Volume: theory against experiment

Rb2SeO4 (Pnma): expt.: 19.18 Å³/atom (diffraction) | calculated: r2SCAN 18.94 Å³/atom
Na2Tm2B2TeO10 (P21/c): expt.: 11.82 Å³/atom (293 K, diffraction) | calculated: r2SCAN 11.69 Å³/atom
Na2TiGeO5 (P4/nmm): expt.: 12.71 Å³/atom (diffraction); 13.74 Å³/atom (diffraction) | calculated: PBE 13.13 Å³/atom; HSE06 12.68 Å³/atom; r2SCAN 12.6 Å³/atom
C4H8Cl2O (C2/c): expt.: 12.37 Å³/atom (200 K, diffraction) | calculated: r2SCAN+rVV10 11.24 Å³/atom